formula; space group; method; cell volume per atom [Å³/atom]; measured
ZrCs2Cl6; P-3m1; LDA; 27.2; ZrCs2Cl6 (Fm-3m): volume = 31.31 Å³/atom (diffraction)